Calculated properties

Crystal & Symmetry & System & measured & Functional & Volume [Å3/atom] \\
\hline
CaMg$_{2}$Pt$_{3}$ & P4/mmm, no. 123 & - & - & r²SCAN+SOC & 16.9 \\
Rb2NaAlCl6 & Fm-3m & - & - & DFT (r2SCAN) & 25.6 \\
AlGeSe & R$\bar{3}$m, no. 166 & - & - & PET-OMat-S+D3(BJ) (machine-learned potential) & 24.0 \\
HfSi & Cmcm & - & HfSi (Pnma): volume 16.97 Å³/atom (diffraction) & HISS & 16.8 \\
YSc2Ni3 & P4/mmm & - & - & DFT-PBEsol & 16.3 \\
InSeI & C2/m & - & InSeI (I41/a): volume 36.45 Å³/atom (diffraction) & DFT (LDA) & 32.2 \\
AlB2-type MgB2 & P6/mmm & - & volume 9.68 Å³/atom (diffraction) & CHGNet 0.3.0 (machine-learned potential) & 9.6 \\
YGaH6 & R-3m & - & - & rVV10 & 8.8 \\
ordered HfAuIn$_{0.25}$Ga$_{0.75}$ & P$\bar{4}$3m, no. 215 & at 2 gigapascals & - & hybrid DFT (HSE06) & 20.4 \\
Ag2HgSnSTe3 & Cm & at 6 GPa & - & DFT (LDA) & 26.0 \\
LiCa$_{2}$NSe & P4/mmm, no. 123 & - & - & DFT-PBEsol & 18.0 \\
Ge$_{2}$C$_{3}$ & R3m, no. 160 & - & - & DFT (r2SCAN) & 10.8 \\
AgSbS & C2/m, no. 12 & - & - & hybrid DFT (HSE06) & 25.5 \\
ordered Hg$_{0.25}$Zn$_{0.75}$S$_{0.5}$Te$_{0.5}$ & R3m, no. 160 & - & - & DFT (r2SCAN) & 25.4 \\
Ir$_{4}$PdAuZn$_{6}$ & I4/mmm, no. 139 & +2% [001] uniaxial strain & - & hybrid DFT (HSE06) & 14.1 \\
Ti$_{2}$CSi & Pmc2$_{1}$, no. 26 & - & - & DFT-PBEsol & 11.6 \\
FrNa$_{4}$Br$_{5}$ & Immm, no. 71 & - & - & DFT (r2SCAN) & 32.4 \\
Ag$_{2}$CdSiSe$_{2}$S$_{2}$ & Pc, no. 7 & - & - & hybrid DFT (HSE06) & 24.2 \\
Na2CaCd2Te4 & C2/m & - & - & MACE-MPA-0 (machine-learned potential) & 33.5 \\
Al$_{4}$NP$_{2}$Sb & P$\bar{4}$m2, no. 115 & (110) biaxial strain, ε = -0.8% & - & hybrid DFT (HSE06) & 18.8 \\
Ru3Zn2Si & P2/m & - & - & hybrid DFT (HSE06) & 13.0 \\
CaRhO6Br & P312 & - & - & DFT-PBEsol & 12.3 \\
Ru2CuNi & P4mm & - & - & SCAN & 12.1 \\
HfSeH$_{2}$ & R3m, no. 160 & (0001) biaxial strain, ε = -2.25% & - & rev-vdW-DF2 & 11.3 \\